Crystal, Symmetry, Case, Method, Remark, Result, measured
Hf2SnPtS8, P2/m, -, PBE+D3(BJ), doubtful, conduction-band effective mass 0.50 m₀, -
AuCuSnSb, P3m1, -, PET-MAD-S 1.6 (machine-learned potential), -, G_VRH 28.96 GPa; polycrystalline Young's modulus (Hill) 77.93 GPa; elastic modulus C11 122.2 GPa; elastic modulus C12 68.67 GPa; elastic modulus C13 57.20 GPa; elastic modulus C33 147.1 GPa, -
ordered In0.5Ga0.5Se0.25Te0.75, Pmm2, -, PBE+D3, -, density of states N(E) averaged over approximately EF ± 0.2 eV 0.403 states/eV per atom, -
InVC2, P6_3mc, -, GGA-PBEsol, without LO-TO splitting, highest-frequency Γ mode without LO–TO splitting 893 cm⁻¹, -
epsilon-gallium telluride, -, -, GGA-PBE, -, theoretical band gap 0.2 eV, "GaTe (monoclinic layered, C2/m): band gap 1.66 eV (photoluminescence)"
Ge2SiP3, -, "two-dimensional crystal, +4.5% in-plane biaxial strain", MACE-MPA-0+D3(BJ) (machine-learned potential), -, strain-induced change in total energy 37.73 meV per atom; avg. in-plane σ2D (tension > 0) 3.839 N/m, -
YSc3InN5, Cmmm, -, revPBE, doubtful: it includes the strain energy of another functional's geometry, E_f -1.4 eV per atom, -
Mg3N2O8, P2_1/c, +2% axial strain in the [001] direction, GGA-PBE, -, strain-induced change in total energy 1.333 meV per atom; uniaxial stress σ (positive in tension) 2.262 GPa, -
ordered NbW0.5Mo0.5O4, Pmmm, -, PET-OMat-S (machine-learned potential), doubtful: it relaxed to a cell whose proportions differ from the given one's by over 8%, lowest optical-branch frequency at the BZ center (negative for an imaginary mode) -94.54 cm⁻¹, -
hafnium oxide (HfO2), P4_2/nmc, -0.8% axial strain in the [100] direction, GW (G0W0@PBE), -, theoretical band gap 6.1 eV, unstrained HfO2 (phase not stated): band gap 5.6 eV
ordered Hf0.25Zr0.75N, C2/m, -, SevenNet-0 (machine-learned potential), -, bulk modulus 265 GPa, -
NiIn2, P-3m1, -, GGA-PBEsol, -, E_f 0.1 eV per atom, -
FeCoPdIr, Pmmm, -, revPBE, -, density of states N(E) averaged over approximately EF ± 0.2 eV 1.085 states/eV per atom; ⟨vF⟩ 3.122 10⁵ m/s; degree of spin polarisation around EF -0.53 %; highest spin moment of any atom 2.845 μ_B, -
TaVC2, P4/mmm, -, GGA-PBEsol, -, density of states N(E) averaged over approximately EF ± 0.2 eV 0.486 states/eV per atom; ⟨vF⟩ 5.337 10⁵ m/s; G_VRH 228.2 GPa; polycrystalline Young's modulus (Hill) 556.2 GPa; elastic modulus C11 625.6 GPa; elastic modulus C12 245.6 GPa, -
In3PAsN, Pm, -, MACE-MPA-0 (machine-learned potential), -, G_VRH 26.78 GPa; polycrystalline Young's modulus (Hill) 71.48 GPa; ν_VRH 0.334; empirical-model Hv 4.044 GPa; longitudinal wave velocity of the polycrystalline aggregate 4.415 km/s; aggregate shear-wave velocity VS 2.202 km/s, -
InB4N5, R3m, -, GGA-PBEsol, -, atomic volume 8 Å³/atom, -